Calculated properties

Measurements on TaS2 (Fmm2) find a volume of 35.06 Å³/atom (diffraction).
Q: What does HSE06+D3(BJ) give for 1T-TaS2 [P-3m1]?
A: The atomic volume is 18 Å³ per atom.